Computed values

When Cu3Pt4 (space group R3) is calculated with PBEsol+SOC, the calculated band gap is 0.00 eV. We ran GGA-PBEsol on ordered Sc0.5In0.5N (space group I4_1/amd) (under 5 GPa) and found that its calculated band gap is 1.65 eV. We ran optB86b-vdW on SnZr2Mg (space group P4/mmm) and found that its calculated band gap is 0.00 eV. When Al2ZnAu3 (space group P4/mmm) is calculated with GAM, the calculated band gap is 0.00 eV. When Y2SbTe (space group R3m) is calculated with vdW-DF-cx, the calculated band gap is 0.00 eV. We ran rMS-RPBEl on distrontium copper trioxide (space group Immm) (-1% (010) biaxial strain) and found that its calculated band gap is 0.00 eV. Experimentally, unstrained Sr2CuO3 (Immm) has an optical gap of 1.5 eV (roughly, the absorption edge, at an unstated temperature). We ran HSE on Ga2InZnSr (space group C2) and found that its calculated band gap is 0.00 eV. When Ag3SeF (space group R3) (at the lattice parameters of Ag3SF) is calculated with r2SCAN+D3(BJ), the calculated band gap is 0.70 eV. We ran HSE on Ag3Sc2InSe6 (space group C2/m) and found that its calculated band gap is 1.91 eV. When Zn2ScSb (space group I4/mmm) (at the lattice parameters of ScAu2Sb) is calculated with r²SCAN, the calculated band gap is 0.00 eV. When Hg3STe2 (space group C2) is calculated with DSH, the calculated band gap is 1.74 eV. When indium orthovanadate-V (under 3 GPa) is calculated with RS-DDH, the calculated band gap is 3.15 eV.